Simulation summary

hafnium nickel sulfide (HfNi4S4) [I-42m], biaxial ε∥ = +0.5%, (110) plane | PET-MAD-S 1.6 (machine-learned potential) | volume: 16.4 Å3/atom
O [Cmcm] | LDA (remark: doubtful: it relaxed to a cell whose proportions differ from the given one's by over 8%) | volume: 10.1 Å3/atom
tungsten arsenide (WAs2) [C2/m], biaxial ε∥ = +1.6%, (001) plane | r2SCAN | volume: 17.4 Å3/atom
Hf4Ru8SnGe3 [Pm-3m] | PBEsol | volume: 15.1 Å3/atom
cesium lutetium fluoride (Cs3LuF6) [Fm-3m] | HSE06 | volume: 24.5 Å3/atom
NaCl-type SnSe, biaxial ε∥ = +1.5%, (111) plane | HSE06 | volume: 27.4 Å3/atom; vs observed: unstrained SnSe (Fm-3m): volume 27.27 Å³/atom (diffraction)
Ta3B2 [P4/mbm] | PBEsol | volume: 12.4 Å3/atom
NiGa2P3 [Cm] | LDA | volume: 18.2 Å3/atom
Cu2CdGeSe4 [Fmm2] | r2SCAN | volume: 23.1 Å3/atom
chromium gallium selenide (CrGaSe3) [P2_1/m], AFM, alternating (010) planes | r2SCAN+rVV10 | volume: 23.3 Å3/atom; vs observed: CrGaSe3 (Pnma): volume 23.41 Å³/atom (diffraction)
KF [Fm-3m] | AM05 | volume: 19.5 Å3/atom; vs observed: volume 19.11 Å³/atom (diffraction)
Zr3IrCoNiAl3 [P-6] | r2SCAN | volume: 16.2 Å3/atom